Computed values

We ran r2SCAN on full-Heusler VMn2Al (remark: doubtful) and found that its frequency of the lowest Γ-point optical mode (negative values denote imaginary frequencies) is 187.9 cm⁻¹. We ran LDA on BaCaZr2O6 in P4/mmm (on the lattice of SrCaZr2O6) (remark: doubtful) and found that its m_h* (harmonic average over directions) is 1.198 m_0. We ran HSEsol on wurtzite BP and found that its calculated band-gap energy is 1.6 eV. Measurements on BP (F-43m) find a band gap of 2.1 eV. We ran PBEsol on trigonal ordered In0.25Ga0.25Al0.5Sb in P3m1, trigonal (-3% biaxial strain in the (0001) plane) and found that its out-of-plane strain ε_⊥ for the (0001) orientation is 1.512 %. When rhombohedral SnGeBi2Te5 in R3m, rhombohedral (-1.5% biaxial strain in the (0001) plane) is calculated with PBEsol, the calculated band-gap energy is 0.0 eV. When orthorhombic K5MnO4 in Pmn2_1, orthorhombic is calculated with r2SCAN, the maximum spin magnetic moment on a single atom is 3.590 μB. When monoclinic InCuO in P2/c, monoclinic (+4.5% uniaxial strain along [100]) is calculated with PBEsol, the volume is 17 Å³/atom. When Fe3Co4Ni2Si3 in P-3m1 (+2% biaxial strain in the (0001) plane) is calculated with MACE-MPA-0 (machine-learned potential), the elastic strain energy is 11.56 meV per atom and the ⟨σ_∥⟩ (tension positive) is 8.019 GPa. When silver subfluoride (Ag2F) in P-3m1, trigonal is calculated with r2SCAN, the density of electronic states g(E) within roughly 0.2 eV on either side of the Fermi level is 0.112 states/eV per atom, the arithmetic mean of the Voigt and Reuss shear moduli is 21.53 GPa, the Hill Young's modulus E_H is 60.11 GPa, the C11 is 113.0 GPa, the C12 is 67.72 GPa and the C13 is 85.05 GPa. We ran PBEsol on CrSi2 in P6422 and found that its volume is 12 Å³/atom. When it is measured, the volume is 12.02 Å³/atom (diffraction). We ran HSE06 on tetragonal Sr2TiSnO6 in P4/mmm, tetragonal and found that its calculated band-gap energy is 3.4 eV. We ran rev-vdW-DF2 on monoclinic PdN6H12O4 in C2/m, monoclinic (+3.6% biaxial strain in the (001) plane, other dimensions held) and found that its density of electronic states g(E) within roughly 0.4 eV on either side of the Fermi level is 0.232 states/eV per atom, its elastic strain energy is 1.240 meV per atom and its ⟨σ_∥⟩ (tension positive) is 1.277 GPa. When W2RuFe3 in Ama2 is calculated with MACE-MPA-0 (machine-learned potential) (remark: without LO-TO splitting), the ω_max(Γ) is 319 cm⁻¹. We ran r2SCAN+D3(BJ) on orthorhombic Hg2TeO3 in Pma2, orthorhombic and found that its lattice parameter along the a axis is 11.28 Å, its b lattice parameter is 5.873 Å, its lattice parameter c is 3.556 Å, its density ρ is 8.131 g/cm^3, its mean NN distance is 1.988 Å and its minimum first-shell distance around O is 1.861 Å. In experiments on it, a = 10.576, b = 5.958, c = 3.749 Å (diffraction, on the paper's own axes) and the density is 8.108 g/cm³ (magnolite, calculated from X-ray cell). We ran r2SCAN on rhombohedral ordered KTa0.5Nb0.5O3 in R3m, rhombohedral (-2.25% biaxial strain in the (0001) plane, other dimensions held) (remark: doubtful) and found that its m_h* (harmonic average over directions) is 1.404 m_0. When 3R-MoS2 (-1.5% biaxial strain in the (0001) plane) is calculated with GFN1-xTB (tight binding) (remark: doubtful: it relaxed to a cell whose proportions differ from the given one's by over 8%; without LO-TO splitting), the ω_max(Γ) is 412 cm⁻¹. As measured, unstrained MoS2 (P63/mmc) has a highest zone-centre phonon of 470 cm⁻¹ (300 K, infrared reflectivity).